Computed values

At the r2SCAN+D3(BJ) level, magnesium metagermanate (MgGeO3) (P21/m, no. 11) ((001)-plane biaxial strain: +2.4%) shows a volume of 12.2 Å^3/atom. Measurements on unstrained MgGeO3 (C2/c) find a volume of 10.88 Å³/atom (293 K, diffraction).